Computed values

## zirconium tantalum niobium nitride (ZrTaNb₂N₄) in #25
DFT-r2SCAN results
lattice constant a: 3.012 Å
lattice constant b: 5.570 Å
lattice constant c: 5.228 Å
density: 9.731 g/cm³
mean distance to the nearest neighbour: 2.209 Å
shortest distance from Ta to its first shell of neighbours: 2.226 Å

## hexagonal cadmium selenide
DFT-PBE results
lattice constant a: 4.388 Å
lattice constant c: 7.163 Å
density: 5.321 g/cm³
mean distance to the nearest neighbour: 2.685 Å
expt.: a = 6.05 Å, density = 5.74 g/cm³ (300 K)

## calcium vanadium fluoride (CaV₂F₈) in #139
PBE+U results
lattice constant a: 4.975 Å
lattice constant c: 11.00 Å

## As₂B₄NP in #25, under 3 GPa
PBE+D3(BJ) results
remark: doubtful: the k-mesh, or the interpolation on it, may be too coarse
lattice constant a: 3.109 Å
lattice constant c: 5.445 Å
shortest distance from P to its first shell of neighbours: 1.760 Å
longest distance from P to its first shell of neighbours: 1.772 Å

## Tm5NiBi9 in P4/n
DFT-PBE results
lattice constant a: 9.783 Å
lattice constant c: 8.991 Å

## ordered Rb₀.₅Li₀.₅F in #15, ε_[100] = +2%, uniaxial
DFT-PBEsol results
lattice constant a: 5.903 Å
lattice constant b: 11.06 Å
lattice constant c: 7.733 Å
density: 3.451 g/cm³
mean distance to the nearest neighbour: 2.075 Å
shortest distance from Li to its first shell of neighbours: 1.819 Å
expt.: Rb0.5Li0.5F (C2/c): a = 5.83, b = 11.16, c = 7.86 Å (diffraction, on the paper's own axes)

## GeO₆Si₂ in #21, ε_[001] = -0.5%, uniaxial
DFT-r2SCAN results
lattice constant a: 5.129 Å
lattice constant b: 9.049 Å
lattice constant c: 5.630 Å
density: 2.857 g/cm³
mean distance to the nearest neighbour: 1.622 Å
shortest distance from Ge to its first shell of neighbours: 1.726 Å

## OsPAs in Pmn21, at 6 GPa
DFT-PBE results
lattice constant a: 2.956 Å
lattice constant b: 5.269 Å
lattice constant c: 6.042 Å
density: 10.45 g/cm³
mean distance to the nearest neighbour: 2.338 Å
shortest distance from Os to its first shell of neighbours: 2.326 Å

## delafossite AgN₂Ta in #166, (0001) plane strained biaxially by +1%
DFT-r2SCAN results
lattice constant a: 3.174 Å
lattice constant c: 18.82 Å
density: 9.616 g/cm³
mean distance to the nearest neighbour: 2.099 Å
shortest distance from Ag to its first shell of neighbours: 2.097 Å
longest distance from Ag to its first shell of neighbours: 2.097 Å
expt.: unstrained AgN2Ta (R-3m): a = 3.141, c = 18.81 Å (powder)

## Ge3Si3N8 in R3
DFT-PBEsol results
lattice constant a: 9.409 Å
lattice constant c: 5.778 Å
density: 4.658 g/cm³
mean distance to the nearest neighbour: 1.771 Å

## InGaN2 in Cm
DFT-PBEsol results
lattice constant a: 12.44 Å
lattice constant b: 3.342 Å
lattice constant c: 7.951 Å
density: 6.632 g/cm³
mean distance to the nearest neighbour: 1.994 Å
β of the conventional cell: 104.9 °

## CGe₂Si in #156, under 1.5 GPa
rev-vdW-DF2 results
lattice constant a: 3.014 Å
lattice constant c: 8.216 Å
density: 4.761 g/cm³
mean distance to the nearest neighbour: 2.057 Å
shortest distance from C to its first shell of neighbours: 1.845 Å
longest distance from C to its first shell of neighbours: 2.031 Å

## tin zinc oxide (SnZnO₂) in #99
PBE+D3(BJ) results
lattice constant a: 3.888 Å
lattice constant c: 4.437 Å
density: 5.350 g/cm³
mean distance to the nearest neighbour: 2.075 Å

## C₇GeSi₇Sn in #156
DFT-PBEsol results
lattice constant a: 3.184 Å
lattice constant c: 21.77 Å
density: 4.100 g/cm³
mean distance to the nearest neighbour: 1.928 Å

## WMo3S6Te2 in Imm2, +1.5% biaxial strain in the (010) plane
r2SCAN+D3(BJ) results
lattice constant a: 3.299 Å
lattice constant b: 26.23 Å
lattice constant c: 5.681 Å
density: 6.209 g/cm³
mean distance to the nearest neighbour: 2.462 Å
shortest distance from Te to its first shell of neighbours: 2.704 Å

## InGaSSe in P-3m1, +1.2% biaxial strain in the (0001) plane
PBE+D3(BJ) results
lattice constant a: 3.845 Å
lattice constant c: 16.02 Å
density: 4.785 g/cm³
mean distance to the nearest neighbour: 2.522 Å
shortest distance from In to its first shell of neighbours: 2.620 Å
longest distance from In to its first shell of neighbours: 2.626 Å

## gallium aluminum nitride (GaAl₂N₃) in #156, (112̄0) plane strained biaxially by -1%
DFT-PBEsol results
lattice constant a: 3.105 Å
lattice constant c: 7.574 Å
density: 4.318 g/cm³
mean distance to the nearest neighbour: 1.888 Å
shortest distance from N to its first shell of neighbours: 1.874 Å
longest distance from N to its first shell of neighbours: 1.942 Å

## trigonal tellurium in #154, ε_[112̄0] = -1.6%, uniaxial
DFT-PBEsol results
lattice constant a: 4.292 Å
lattice constant c: 5.978 Å
density: 6.735 g/cm³
mean distance to the nearest neighbour: 2.905 Å
shortest distance from Te to its first shell of neighbours: 2.904 Å
longest distance from Te to its first shell of neighbours: 2.908 Å
expt.: unstrained Te (P3121): a = 4.458, c = 5.925 Å (diffraction); unstrained Te (hexagonal-rhombohedral, P3121): density = 6.24 g/cm³ (293 K)

## zinc platinum fluoride (ZnPtF₆) in #148, ε_[112̄0] = -0.5%, uniaxial
DFT-PBEsol results
lattice constant a: 4.983 Å
lattice constant c: 13.76 Å
density: 6.323 g/cm³
mean distance to the nearest neighbour: 1.952 Å
shortest distance from Zn to its first shell of neighbours: 2.021 Å
longest distance from Zn to its first shell of neighbours: 2.023 Å
expt.: unstrained ZnPtF6 (LiSbF6 type, R-3): a = 4.98, c = 13.83 Å (powder), density = 6.31 g/cm³ (powder)

## ordered In₀.₇₅Ga₀.₂₅Sb₀.₂₅As₀.₇₅ in #25, (001) plane strained biaxially by -1%
DFT-r2SCAN results
lattice constant a: 4.267 Å
lattice constant b: 4.292 Å
lattice constant c: 12.38 Å
density: 5.570 g/cm³
mean distance to the nearest neighbour: 2.608 Å
shortest distance from As to its first shell of neighbours: 2.521 Å

## ordered Al₀.₇₅Ga₀.₂₅Sb in #215, under 1.5 GPa
DFT-PBE results
lattice constant a: 6.168 Å
density: 4.513 g/cm³
mean distance to the nearest neighbour: 2.670 Å
shortest distance from Sb to its first shell of neighbours: 2.670 Å
longest distance from Sb to its first shell of neighbours: 2.671 Å
change in volume: -2.858 %

## selenium in #51, (100) plane strained biaxially by +2.4%
DFT-PBEsol results
lattice constant a: 7.675 Å
lattice constant b: 2.842 Å
lattice constant c: 4.077 Å
density: 5.899 g/cm³
mean distance to the nearest neighbour: 2.663 Å
shortest distance from Se to its first shell of neighbours: 2.663 Å
expt.: unstrained Se (hexagonal-rhombohedral (grey, metallic), P3121): density = 4.82 g/cm³

## InAlAsSb in Pmm2, +1.5% biaxial strain in the (100) plane
DFT-PBE results
lattice constant a: 4.317 Å
lattice constant b: 4.442 Å
lattice constant c: 12.50 Å
density: 4.688 g/cm³
mean distance to the nearest neighbour: 2.657 Å
shortest distance from As to its first shell of neighbours: 2.543 Å

## Ta-Mo compound TaMo₃ in #166
DFT-r2SCAN results
lattice constant a: 8.982 Å
lattice constant c: 2.781 Å
density: 12.02 g/cm³
mean distance to the nearest neighbour: 2.754 Å

## Tb-Eu-Pt-In compound Tb₅Eu₃Pt₂In₂ in #216
PBE+U results
lattice constant a: 14.10 Å

## tantalum niobium oxide (TaNbO₅) in #6, ε_[001] = +1.5%, uniaxial
DFT-PBE results
lattice constant a: 3.859 Å
lattice constant b: 3.879 Å
lattice constant c: 6.945 Å
density: 5.941 g/cm³
mean distance to the nearest neighbour: 1.932 Å
shortest distance from O to its first shell of neighbours: 1.878 Å

## InGaNSb in P3m1, -3% biaxial strain in the (0001) plane
DFT-PBEsol results
lattice constant a: 3.754 Å
lattice constant c: 6.787 Å
density: 6.420 g/cm³
mean distance to the nearest neighbour: 2.167 Å
shortest distance from Sb to its first shell of neighbours: 2.573 Å
longest distance from Sb to its first shell of neighbours: 2.899 Å

## Ti4H5 in P-42m, -3% biaxial strain in the (001) plane
DFT-PBE results
lattice constant a: 4.113 Å
lattice constant c: 4.711 Å
density: 4.094 g/cm³
mean distance to the nearest neighbour: 1.871 Å
shortest distance from Ti to its first shell of neighbours: 1.862 Å
longest distance from Ti to its first shell of neighbours: 1.903 Å

## rock-salt HfN in Fm-3m
DFT-PBE results
lattice constant a: 4.543 Å
density: 13.63 g/cm³
mean distance to the nearest neighbour: 2.272 Å
shortest distance from Hf to its first shell of neighbours: 2.272 Å
longest distance from Hf to its first shell of neighbours: 2.272 Å
expt.: a = 4.525 Å, density = 13.9 g/cm³ (cubic)

## silver nickel aluminum fluoride (AgNiAlF₆) in #150
PBE+U results
lattice constant a: 9.014 Å
lattice constant c: 4.813 Å

## Ge₂NiPt₃Si₂ in #6, (001) plane strained biaxially by -1.5%
DFT-PBEsol results
lattice constant a: 5.492 Å
lattice constant b: 3.501 Å
lattice constant c: 6.047 Å
density: 12.07 g/cm³
mean distance to the nearest neighbour: 2.407 Å
shortest distance from Pt to its first shell of neighbours: 2.408 Å

## Ir-Co compound IrCo₂ in #156, ε_[11̄00] = -0.5%, uniaxial
DFT-PBE results
lattice constant a: 2.635 Å
lattice constant c: 12.30 Å
density: 13.88 g/cm³
mean distance to the nearest neighbour: 2.527 Å
shortest distance from Co to its first shell of neighbours: 2.459 Å
longest distance from Co to its first shell of neighbours: 2.648 Å